Computed values

- hexagonal WPI [P-6m2, #187]: DFT (PBE) electronic DOS in a window of about ±0.2 eV centered on the Fermi energy 0.653 states/eV per atom
- HfZrSe$_2$Te$_2$, two-dimensional structure: DFT (r2SCAN) electron work function 5.0 eV
- wurtzite GaAs [P6$_3$mc, #186], under biaxial strain of +2% in the (10-10) plane, other dimensions fixed: MACE-MPA-0 (machine-learned potential) lowest optical phonon frequency at Γ (imaginary shown as negative) 59.00 cm^-1
- monoclinic CsLuC$_2$O$_6$ [C2/c, #15], [100] axis strained uniaxially by -2%: r²SCAN+D4 theoretical E$_{gap}$ 5.0 eV
- orthorhombic TiVO$_4$ [Pmmm, #47], (001) biaxial strain, ε = -1.5%: CHGNet 0.3.0 (machine-learned potential) energy difference ΔE with respect to the unstrained lattice 6.152 meV atom⁻¹, ⟨σ$_∥$⟩ (tension positive) -6.513 GPa
- rhombohedral Li$_4$Fe$_3$NiO$_8$ [R-3m, #166]: DFT (PBEsol) cell volume per atom 8 Å³ per atom
- α-MoB, [110] axis strained uniaxially by +2%: DFT (PBEsol) cell volume per atom 10 Å³ per atom; vs expt.: unstrained MoB (I41/amd): volume = 10.23 Å³/atom (diffraction)
- orthorhombic MgZn$_3$O$_4$ [Amm2, #38], [100] axis strained uniaxially by -1%: rigid-ion Morse (force field) energy difference ΔE with respect to the unstrained lattice 0.371 meV atom⁻¹, uniaxial stress σ (positive in tension) -0.978 GPa
- hexagonal MoN [P6$_3$/mmc, #194], lattice parameters set to NbN values: r²SCAN+SOC electronic DOS in a window of about ±0.2 eV centered on the Fermi energy 0.922 states/eV per atom, mean carrier speed at the Fermi energy 3.247 10⁵ m/s
- zinc-blende ZrC [F-43m]: DFT (LDA) cell volume per atom 16 Å³ per atom; vs expt.: ZrC (Fm-3m): volume = 12.98 Å³/atom (298 K, diffraction)
- trigonal Hf$_2$NbCN$_2$ [P-3m1, #164]: DFT (r2SCAN) ρ 11.75 g cm⁻³, mean distance to the closest neighbouring atom 2.256 angstrom, cell parameter a 3.200 angstrom, lattice constant c 7.807 angstrom, average distance from the Nb site to its 6 nearest neighbors 2.251 angstrom
- B2 AuMg: DFT (PBEsol) (remark: without LO-TO splitting) ω$_{max}$(Γ) 206 cm^-1
- trigonal ZnGeN$_2$ [P3m1, #156]: PET-OMAD-S+D3(BJ) (machine-learned potential) heat of formation -0.2 eV/atom
- YAu2 [P6/mmm], at 3 GPa: DFT (PBEsol) electronic DOS in a window of about ±0.2 eV centered on the Fermi energy 0.687 states/eV per atom, VRH shear modulus G 24.19 GPa, polycrystalline Young's modulus (Hill) 67.90 GPa, second-order elastic constant C$_{11}$ 206.5 GPa, second-order elastic constant C$_{12}$ 178.1 GPa, second-order elastic constant C$_{13}$ 72.82 GPa
- orthorhombic SnHgSeTe [Pmn2$_1$, #31]: rev-vdW-DF2 ρ 7.407 g cm⁻³, mean distance to the closest neighbouring atom 2.819 angstrom, cell parameter a 4.493 angstrom, b lattice parameter 11.58 angstrom, lattice constant c 4.532 angstrom, average distance from the Hg site to its 3 nearest neighbors 2.750 angstrom
- tetragonal CsKF$_2$ [P4/mmm, #123]: DFT (PBEsol) heat of formation -2.6 eV/atom
- 1T-VTe$_2$, [0001] axis strained uniaxially by +2%: PBE+rVV10L net spin moment 0.2 μB/atom
- beta-TaNO: SevenNet-0 (machine-learned potential) (remark: without LO-TO splitting) ω$_{max}$(Γ) 730 cm^-1; vs expt.: highest zone-centre phonon = 835 cm⁻¹ (powder, Raman at ambient conditions)
- Sn2SeTe, sheet: DFT (r2SCAN) cell parameter a 4.429 angstrom, b lattice parameter 8.822 angstrom, mean distance to the closest neighbouring atom 2.787 angstrom, vertical height h between the lowest and highest atoms 3.138 angstrom, min. Sn–1NN distance 2.678 angstrom, distance from Sn to its farthest first-shell neighbor 3.223 angstrom
- KScZr2O6 [P4/mmm]: DFT (PBE) ρ 4.405 g cm⁻³, mean distance to the closest neighbouring atom 2.193 angstrom, cell parameter a 4.073 angstrom, lattice constant c 8.239 angstrom, average distance from the Zr site to its 6 nearest neighbors 2.065 angstrom
- BaPbHf2O6 [P4/mmm], at 5 GPa: DFT (LDA) (remark: doubtful) electron effective mass 0.82 m_0
- zinc blende MgTe: DFT (PBEsol) theoretical E$_g$^dir 2.337 eV; vs expt.: band gap = 3.6 eV
- orthorhombic Na$_2$ZnSiO$_4$ [C222$_1$, #20]: HSE06@PBE theoretical E$_{gap}$ 5.0 eV
- orthorhombic Ga$_3$AlAs$_4$ [Pmm2, #25], (100) biaxial strain, ε = -2%: DFT (PBEsol) cell volume per atom 22 Å³ per atom
- rhombohedral In$_8$P$_7$As [R3, #146]: DFT (r2SCAN) cell parameter a 10.27 angstrom, lattice constant c 12.55 angstrom, ρ 5.263 g cm⁻³, mean distance to the closest neighbouring atom 2.537 angstrom, min. As–1NN distance 2.600 angstrom, distance from As to its farthest first-shell neighbor 2.680 angstrom
- AgLiBeS2 [I-4m2]: DFT (PBEsol) heat of formation -0.5 eV/atom
- monoclinic TeMoO$_6$ [Pm, #6]: rVV10 (remark: doubtful) electronic DOS in a window of about ±0.2 eV centered on the Fermi energy 0.157 states/eV per atom
- monoclinic InAlN$_2$ [Cm, #8], (100) biaxial strain, ε = +2.4%: DFT (PBEsol) energy difference ΔE with respect to the unstrained lattice 13.61 meV atom⁻¹, ⟨σ$_∥$⟩ (tension positive) 7.194 GPa
- Ga3SbAs2 [I-4m2]: DFT (PBEsol) ρ 5.407 g cm⁻³, mean distance to the closest neighbouring atom 2.500 angstrom, cell parameter a 4.120 angstrom, lattice constant c 17.39 angstrom, average distance from the Sb site to its 4 nearest neighbors 2.602 angstrom
- orthorhombic Cd$_5$Se$_4$Te [Imm2, #44]: Stillinger-Weber (force field) cell volume per atom 29 Å³ per atom
- La2FeAlO6 [R-3], +3% biaxial strain in the (0001) plane: SevenNet-l3i5 (machine-learned potential) cell volume per atom 12 Å³ per atom
- Hf2Ti3N5 [R-3m], +0.8% uniaxial strain along [0001]: DFT (PBEsol) ⟨ε$_⊥$⟩ -0.225 %